{"formula": "cubic Fe3O4", "sg": "Fd-3m, no. 227", "case": "Ni_{Fe} (4-fold site), 1 in 12", "xc": "DFT (PBEsol)", "remark": "not the ground state", "ΔE_sub [eV]": 0.41}
{"formula": "BAs", "case": "Ge_{B} in a sheet, 1 in 16", "xc": "HSEsol", "remark": "doubtful: the step to a band edge, which was taken from another method's bands, may not hold here", "E_vac − E_CBM [eV]": 4.84}
{"formula": "PdSeS", "sg": "Pca21", "xc": "DFT (PBEsol)", "V/N [Å³/atom]": 19.8}
{"formula": "trigonal Mg6S4TeSe", "sg": "P3, no. 143", "xc": "DFT (PBE)", "remark": "doubtful: it includes the strain energy of another functional's geometry", "ΔHf [eV per atom]": -1.30}
{"formula": "tetragonal IrO2", "sg": "P4_2/mnm, no. 136", "case": "Ga_{Ir}, 1 in 8", "xc": "PET-OMat-S (machine-learned potential)", "ΔE_sub [eV]": -2.46}
{"formula": "trigonal InGa3Al2N6", "sg": "P3m1, no. 156", "case": "neutral Va_{Ga} (site 3 of 3), 36-atom cell", "xc": "DFT (PBEsol)", "mean outward displacement of first-shell atoms from the defect site [Å]": 0.229, "greatest distance moved by any host atom [Å]": 0.233}
{"formula": "orthorhombic Ga3PAs2(0 1 0)", "sg": "Imm2, no. 44", "case": "5.9 Å film", "xc": "HSE06@PBE", "E_vac − E_CBM [eV]": 4.59}
{"formula": "tetragonal TiGeO4(0 0 1)", "sg": "I4_1/a, no. 88", "case": "10.2 Å film", "xc": "DFT-LDA", "E_vac − E_CBM [eV]": 4.90}
{"formula": "hexagonal Pd2Si(10-10)", "case": "22.4 Å film", "xc": "DFT (PBE)", "remark": "doubtful: it includes the strain energy of another functional's geometry", "surface energy σ [J m⁻²]": 1.43}
{"formula": "HgSO4", "sg": "Pmn21", "case": "(100) surface, 13.1 Å film", "expt.": "bulk HgSO4 (Pmn21): band gap = 4.13 eV (298 K, UV-Vis-NIR transmittance)", "xc": "r2SCAN meta-GGA", "computed energy gap [eV]": 1.95}
{"formula": "m-GaTe", "case": "two-dimensional crystal, 3 layers", "expt.": "GaTe (C2/m): ionisation energy = 4.95 eV", "xc": "PBE+D3(BJ)", "valence band maximum below the vacuum level [eV]": 4.78}
{"formula": "monoclinic ZrTiS6", "sg": "Pm, no. 6", "xc": "PET-OMat-S+D3(BJ) (machine-learned potential)", "V/N [Å³/atom]": 18.9}